Calculated properties

Calculations on neutral In_Y (site 3 of 4) in ordered Y3Sc0.5In0.5N4 (P2/m) (32-atom cell, from the pure elements) with r2SCAN yield a defect formation energy of 4.2 eV. With r2SCAN+D3(BJ), we obtain for As_Se (next to 1 V and 2 Zr) in ZrVSe4 (P2/m) (25% As) a density of states within about 0.4 eV of the Fermi level of 0.483 states/eV per atom, a spin polarisation near the Fermi level of 45.01 %, a net spin moment of the cell of 0.594 μB and a largest spin moment on one atom of 0.975 μB. With PBEsol, we obtain for InAl2As3 (Cc) a bulk modulus of 67 GPa. With HSE06, we obtain for RhSn4 (I41/acd) (remark: doubtful: it includes the strain energy of another functional's geometry) an energy of formation of -0.3 eV/atom. With PBEsol, we obtain for Sc2RuZn2 (I4/mmm) a volume of 17 Å³/atom. With r2SCAN+SOC, we obtain for the (100) surface plane of LuZnSn2 (P4/nmm) (6.4 Å film) a surface energy of 1.0 J/m2. With r2SCAN+SOC, we obtain for Y_Pt in L12 PtCu3 (1 in 8) a substitution energy of 0.9 eV. With HSE06+D3, we obtain for a free-standing 2D crystal of Mg2SeI2 (P-3m1) (3 layers) a mean distance to the nearest neighbour of 2.816 Å, a height between the outermost atoms of 27.11 Å and a mean spacing of the layers of 10.31 Å. With HSE06, we obtain for the (100) surface plane of Rb2MgHF3 (Immm) (10.1 Å film) a theoretical band gap of 4.6 eV. In experiments on CuPtBiS3 (P212121), the volume is 20.32 Å³/atom (diffraction). Calculations on lisiguangite (CuPtBiS3) with PET-OMat-S (machine-learned potential) yield a volume of 21 Å³/atom. Calculations on Li_Al (site 2 of 3) in MoAl5 (P6322) (10% Li) with PBEsol yield a density of states within about 0.4 eV of the Fermi level of 0.515 states/eV per atom. With PET-MAD-S 1.6 (machine-learned potential), we obtain for the (101) surface plane of WNi3Zn2 (P4/mmm) (5.1 Å film) a surface energy of 2.3 J/m2. With TPSS, we obtain for Zn3S2Se (P3m1) a theoretical band gap of 1.8 eV. With SevenNet-0 (machine-learned potential), we obtain for neutral V_Zn in MgCdZnO3 (P-4m2) (48-atom cell, from the pure elements) a defect formation energy of 5.3 eV. When undoped ZnTiO3 (R-3) is measured, the band gap is 3.1 eV. With vdW-DF-cx, we obtain for Mo substituting for Ti in ilmenite-type ZnTiO3 (R-3) (1 in 8) a theoretical widest gap near the Fermi level of 2.372 eV and a theoretical gap between filled and empty levels of 0.000 eV. With r2SCAN+SOC, we obtain for Ta_Nb (site 1 of 2) in monoclinic Nb6C5 (1 in 18) (remark: doubtful: it includes the strain energy of another functional's geometry) a substitution energy of -0.1 eV. Calculations on the (010) surface plane of WVO4 (Pbcn) (11.0 Å film) with WC (remark: not the ground state) yield a density of states within about 0.2 eV of the Fermi level of 0.541 states/eV per atom, a spin polarisation near the Fermi level of 25.29 % and a largest spin moment on one atom of 2.396 μB. Calculations on Mn3Ir2Se8 (C2/m) with r2SCAN+rVV10 (remark: not the ground state) yield a density of states within about 0.4 eV of the Fermi level of 0.282 states/eV per atom, a spin polarisation near the Fermi level of 49.86 % and a largest spin moment on one atom of 4.493 μB. Calculations on the (11-20) surface of Mg2Pb2SnS5 (R-3m) (5.9 Å film) with TASK yield an ionization energy of 3.9 eV. Calculations on the (100) surface plane of CdZn2SeTe2 (I-4m2) (4.3 Å film) with HSE06 yield an ionization energy of 5.8 eV. With rVV10, we obtain for Br_Se (site 3 of 8) in Hf2ZrSnSe8 (P3m1) (1 in 24) (remark: doubtful) a net spin moment of the cell of 0.432 μB and a largest spin moment on one atom of 0.066 μB. Calculations on the (100) surface plane of BaAg2Al2 (I4/mmm) (6.7 Å film) with LDA yield a density of states within about 0.2 eV of the Fermi level of 0.421 states/eV per atom. Calculations on Zr4AuGaN2 (P-6m2) with PET-OMAD-S (machine-learned potential) yield an energy of formation of -1.3 eV/atom. With PBEsol, we obtain for the (101) surface of ScTi2Co3 (P4/mmm) (11.3 Å film) a density of states within about 0.2 eV of the Fermi level of 0.822 states/eV per atom, a spin polarisation near the Fermi level of 10.90 % and a largest spin moment on one atom of 0.593 μB.